cubic ZrFeCo$_{4}$ (space group F$\bar{4}$3m, #216), -2.4% equibiaxial strain in (001); GAM; electronic DOS in a window of about ±0.2 eV centered on the Fermi energy 1.064 states/eV per atom; spin polarization ratio near the Fermi energy -66.02 %; largest local spin magnetic moment μ$_{spin}$ 2.922 Bohr magnetons
trigonal sodium titanium disulfide (space group P$\bar{3}$m1, #164), pressure: 10 GPa; PET-MAD-S 1.6 (machine-learned potential); V/N 16 Å³ per atom; vs measured: NaTiS2 (R-3m) at ambient pressure: volume 17.87 Å³/atom (diffraction)